DFT results

compound  symmetry  system  theory  remark  result  measured
Cd3Zn3Se5Te  P3m1  -  SCAN0  -  theoretical smallest valence-to-conduction band gap at the same k-point 2.233 eV; 50th-percentile optical transition energy 6.789 eV  -
Al2 S1 Se2  I41md  at 1 GPa  DFT-HSE06  -  theoretical smallest valence-to-conduction band gap at the same k-point 3.518 eV; directional harmonic mean hole mass ⟨1/mh*⟩⁻¹ 0.496 mₑ  -
Al1 As2 In4 P3  Imm2  -  PBE0  -  theoretical smallest valence-to-conduction band gap at the same k-point 1.779 eV  -
C10H14MgN4O8  P-1  at 2 GPa  HSE06+D3  -  theoretical smallest valence-to-conduction band gap at the same k-point 4.728 eV  -
B3 magnesium selenide  -  ε_biax = +3% in the (001) plane  DFT-HSE06  -  theoretical smallest valence-to-conduction band gap at the same k-point 3.426 eV; 50th-percentile optical transition energy 7.282 eV; strain energy per atom 6.329 meV atom⁻¹; mean in-plane stress (negative in compression) 1.258 GPa  unstrained MgSe (zinc blende, F-43m): band gap 4.05 eV (300 K)
tetragonal calcium titanate  -  uniaxial strain ε = +0.75% along [110]  evGW0@r2SCAN  -  theoretical smallest valence-to-conduction band gap at the same k-point 4.414 eV  unstrained CaTiO3 (orthorhombic perovskite, Pnma): smallest direct gap 3.5 eV (Gamma-Gamma, approximate)
H4 O2 S1 Se1 Si2  Pc  -  DD-RSH-CAM  -  theoretical smallest valence-to-conduction band gap at the same k-point 5.844 eV  -
O1 Pb1 Se2 Sr1  Pnma  -  DFT-r2SCAN  doubtful: the gap is so narrow that the bands may be crossed or inverted  theoretical smallest valence-to-conduction band gap at the same k-point 0.067 eV  -
Hg1 Mg2 S4 Zn1  Cm  ε_biax = +3% in the (010) plane  DD-RSH-CAM  -  theoretical smallest valence-to-conduction band gap at the same k-point 2.636 eV; 50th-percentile optical transition energy 7.750 eV  -
CsGeSbBr6  P312  -  DFT-PBEsol  -  theoretical smallest valence-to-conduction band gap at the same k-point 2.664 eV  -
Cd3 Mg1 Se6 Zn2  Cm  -1.5% (001) biaxial strain, out-of-plane dimension fixed  sX-LDA  -  theoretical smallest valence-to-conduction band gap at the same k-point 1.772 eV  -
chalcopyrite silver aluminum selenide  -  uniaxial strain ε = -0.5% along [001]  DFT-HSE06  -  theoretical smallest valence-to-conduction band gap at the same k-point 2.329 eV; 50th-percentile optical transition energy 6.602 eV; strain energy per atom 0.063 meV atom⁻¹; σ (uniaxial, tension positive) -0.147 GPa  unstrained AgAlSe2 (I-42d): band gap 2.55 eV